| Crystal | Space group | Case | observed | Theory | Calculated band gap [eV] |
|---|---|---|---|---|---|
| PbCdSe2 | Cm | keeping the PbCdS2 lattice | - | HSE06@PBE | 1.2 |
| β-Si3N4 | - | - | Si3N4 (amorphous): band gap 5.0 eV (approximate value) | PBEsol+D3(BJ) | 4.1 |
| TaMoS3Se | P3m1 | (0001) biaxial strain, ε = +1.6% | - | r2SCAN+rVV10 | 0.0 |
| Rb2TiCl6 | Fm-3m | on the lattice of Rb2ZrCl6 | - | HSE06 | 3.6 |
| K4Cl3Br | Pmmm | +2.4% biaxial strain in the (010) plane | - | WC | 4.7 |
| KSnAs | P63mc | - | band gap 0.65 eV (powder, diffuse reflectance) | AM05 | 0.4 |
| Al2S3 | C2/m | - | Al2S3 (P61): band gap 4.1 eV | PW91 | 1.7 |
| Ge4SSe2Te | Pm | -2.25% uniaxial strain along [010] | - | B3PW91 | 1.4 |
| ScYO3 | R-3c | - | ScYO3 (phase not stated): band gap 5.8 eV (film, co-sputtered on Ge) | PW91 | 3.4 |
| Li2HfO3 | C2/m | (001) biaxial strain, ε = +3% | - | GW (G₀W₀@PBEsol) | 6.2 |
| TiSi4C5 | R3m | at 2 GPa | - | GFN1-xTB (tight binding) | 0.6 |
| Ga2Al2NAs3 | Cm | - | - | PBE+D3(BJ) | 0.0 |
| ZrNbCSi | R3m | - | - | PW91 | 0.0 |
| Ga2Al2PAs3 | Cm | +2% strain along [100], no Poisson relaxation | - | HSE06@PBE | 1.7 |
| SiO2 | P6222 | - | SiO2 (phase not stated): band gap 9.0 eV (indirect) | HSEsol | 7.2 |
| CaAl2HfO6 | Imm2 | +2.4% [100] uniaxial strain | - | HSE06@PBE | 6.0 |
| Y2ScAlO6 | P-6m2 | under 1.5 GPa | - | HSE06 | 4.9 |
| cubic Y2O3 | - | (001) biaxial strain, ε = -2% | unstrained Y2O3 (Ia-3): band gap 5.6 eV (approximate value) | HSE06@PBE | 5.8 |
| Pb2Mg2S3Se | P3m1 | - | - | HSE06@PBE | 2.2 |
| In3GaP4 | Pmm2 | - | In0.75Ga0.25P (P63mc): band gap 1.6 eV (nanostructure, 10 K, photoluminescence assigned to band-to-band emission) | GW (G₀W₀@PBE) | 1.4 |
| SiGe7 | Pmm2 | (100) biaxial strain, ε = -1% | - | PBE0 | 1.3 |
| Ru6MoSi6 | P6/mmm | - | - | GGA-PBE | 0.0 |
| Y2CdZrO6 | P21/c | -3% [100] uniaxial strain | - | HSE06@PBE | 3.7 |
| In6PAs3Sb2 | P3m1 | (0001) biaxial strain, ε = +1.2% | - | GGA-PBE | 0.0 |